Computed values

FeCrSi in Cmmm, #65 / DFT (r2SCAN) / max. atomic-sphere spin moment m$_{s}$: 1.87 μB
MnK$_{2}$Br$_{4}$Cl$_{2}$ in I4/mmm, #139 / r²SCAN+U+rVV10 / max. atomic-sphere spin moment m$_{s}$: 3.34 μB
Ce2O2Se in P-3m1 / DFT (r2SCAN) / max. atomic-sphere spin moment m$_{s}$: 0.90 μB
CaScBi in P4/nmm / r²SCAN+rVV10 / max. atomic-sphere spin moment m$_{s}$: 0.65 μB
WZn$_{2}$CuO$_{6}$ in P2$_{1}$/c, #14 / r²SCAN+U / max. atomic-sphere spin moment m$_{s}$: 0.69 μB / E(best non-AM order) − E(best AM order): -7.8 meV per magnetic atom
Fe$_{2}$KSe$_{3}$ in Cmcm, #63 / DFT (r2SCAN) / max. atomic-sphere spin moment m$_{s}$: 3.19 μB / E(best non-AM order) − E(best AM order): -5.5 meV per magnetic atom [experiment: ordered moment 2.1 μB (for Fe, give or take 0.1, at 5 K, by neutron diffraction, on a polycrystal)]
K2TlRuCl6 in P-1 / r²SCAN+rVV10 / max. atomic-sphere spin moment m$_{s}$: 0.71 μB
Ga$_{4}$Ni$_{4}$Eu$_{3}$ in I$\bar{4}$3m, #217 / DFT (r2SCAN) / max. atomic-sphere spin moment m$_{s}$: 6.77 μB
K4La3US8 in R-3m / r²SCAN+rVV10 / max. atomic-sphere spin moment m$_{s}$: 2.55 μB
trigonal Mn2Os(CN)6 in P-31m, trigonal / DFT (r2SCAN) / max. atomic-sphere spin moment m$_{s}$: 4.23 μB
FeSe$_{2}$O$_{5}$ in Pbcn, #60 / r²SCAN+U / max. atomic-sphere spin moment m$_{s}$: 3.50 μB / avg. spin splitting (VBM − 1 eV to VBM): 0.016 eV / mean spin splitting ⟨ΔE$_{s}$⟩ of the empty bands (lowest 1 eV): 0.032 eV / E(best non-AM order) − E(best AM order): 0.7 meV per magnetic atom
RuCo$_{2}$ZrB in P4/mmm, #123 / DFT (r2SCAN) / max. atomic-sphere spin moment m$_{s}$: 0.94 μB